Calculated properties

Within rev-vdW-DF2, YSc3Al4Pb4 [Cm] (remark: doubtful: it includes the strain energy of another functional's geometry) is found to have an E_f of -0.22 eV per atom.
Within DFT (r2SCAN), Li2BaSe2 [P-3m1] is found to have a volume per atom of 25.6 Å³/atom.
Within DFT (r2SCAN), Fe6ZnGe [P4/mmm] (-0.8% (001) biaxial strain) is found to have a density of states within about 0.2 eV of the Fermi energy of 0.408 states/eV per atom, an electron spin polarization in an energy window around EF of -45.82 %, a maximum local spin moment of 2.684 μB, an E_strained − E_unstrained of 0.856 meV per atom and an average in-plane stress (σxx + σyy)/2 (tensile > 0) of -1.245 GPa.
SrCa2TeSe2 [Cm] was studied in optB88-vdW (remark: doubtful: it includes the strain energy of another functional's geometry), where its E_f equals -2.00 eV per atom.
Within r2SCAN+D3(BJ), ordered TlOCl0.5I0.5 [Pmm2] is found to have a length of lattice vector a of 3.838 Å, a lattice constant b of 4.163 Å, a c-axis length of 8.859 Å, a density of 7.075 g/cm3, a mean nearest-neighbor separation of 2.401 Å and a shortest center-to-vertex distance in the O coordination polyhedron of 2.204 Å.
Within hybrid DFT (HSE06), CrNi2Ag [P4/mmm] (pressure: 5 GPa) is found to have a calculated VBM–CBM gap of 0.00 eV.
Hf2SnSTe5 [Cm] was studied in rVV10, where its density of states within about 0.4 eV of the Fermi energy equals 0.550 states/eV per atom.
iron(II) carbodiimide [P-6m2] was studied in PBEsol+SOC, where its calculated VBM–CBM gap equals 0.00 eV.
In the lab, Sr2Nb2O7 (Cmc21) shows a band gap of 3.9 eV (layered perovskite). strontium pyroniobate [Cmc21] was studied in hybrid DFT (HSE06), where its calculated Eg^dir equals 4.421 eV.
Within DFT (r2SCAN), RbHS [Cmcm] is found to have a d_max from Rb to its first coordination shell of 3.909 Å.
Within DFT-PBEsol, ordered Hg0.25Zn0.75S0.75Se0.25 [R3m] is found to have an electron band mass of 0.10 m₀.
ThCdNAs [R-3m] (+1.5% axial strain along [11-20] at fixed cross-section) was studied in hybrid DFT (HSE06) (remark: without LO-TO splitting), where its highest-frequency Γ mode without LO–TO splitting equals 557 cm⁻¹.
Experiment gives SrSi (Cmcm) a volume of 27.64 Å³/atom (diffraction). CrB-type strontium monosilicide [Cmcm] was studied in PET-OMAD-S (machine-learned potential), where its volume per atom equals 26.7 Å³/atom.
Ca2RhAl3 [R-3m] was studied in DFT (LDA), where its E_f equals -0.56 eV per atom.
TaNi [Cmcm] was studied in DFT-PBEsol, where its bulk modulus B equals 232 GPa.
In experiments on unstrained FeSi2 (beta (orthorhombic), Cmce), the band gap is 0.81 eV (single crystal, 70 K, optical transmission). Within WC, iron disilicide [Fm-3m] (+3.6% (001) biaxial strain) is found to have a calculated VBM–CBM gap of 0.00 eV.